{"compound": "TiNbMoAl2", "space_group": "P-1", "method": "PBEsol", "density of states within about 0.2 eV of the Fermi level [states/eV per atom]": 0.770}
{"compound": "Au2GaSn2", "space_group": "Cmc21", "system": "under uniaxial strain of +1.2% in the [010] direction", "method": "PBEsol", "density of states within about 0.2 eV of the Fermi level [states/eV per atom]": 0.261, "energy relative to the unstrained cell [meV/atom]": 0.721, "uniaxial stress, positive in tension [GPa]": 0.684}
{"compound": "TaCoNi2Si5", "space_group": "Imm2", "method": "PBEsol", "density of states within about 0.2 eV of the Fermi level [states/eV per atom]": 0.315}
{"compound": "Ti2Fe3Al", "space_group": "P4/mmm", "method": "r²SCAN", "remark": "doubtful: the average over energy may be far from the value at the Fermi level itself, and can even change the other way", "density of states within about 0.2 eV of the Fermi level [states/eV per atom]": 0.919}
{"compound": "Ga3AlN2As2", "space_group": "Pm", "system": "constrained to the Ga3AlN2P2 lattice", "method": "r²SCAN", "density of states within about 0.2 eV of the Fermi level [states/eV per atom]": 0.022}
{"compound": "TiNbN2", "space_group": "P4/mmm", "system": "-1.6% (001) biaxial strain", "method": "r²SCAN", "density of states within about 0.2 eV of the Fermi level [states/eV per atom]": 0.446, "mean Fermi velocity [10⁵ m/s]": 7.952, "mean in-plane stress, positive in tension [GPa]": -12.02}
{"compound": "In5N3As2", "space_group": "I4/mmm", "system": "under 3 GPa", "method": "OFR2", "density of states within about 0.2 eV of the Fermi level [states/eV per atom]": 0.411}
{"compound": "Mn3Si", "space_group": "Fm-3m", "system": "+0.5% (001) biaxial strain", "method": "MVS", "density of states within about 0.2 eV of the Fermi level [states/eV per atom]": 0.667, "mean Fermi velocity [10⁵ m/s]": 1.873, "spin polarisation near the Fermi level [%]": 55.73, "largest spin moment on one atom [μB]": 2.626, "observed": "unstrained Mn3Si (Fm-3m): ordered moment 0.19 μB (single crystal, for Mn, single-crystal neutron diffraction)"}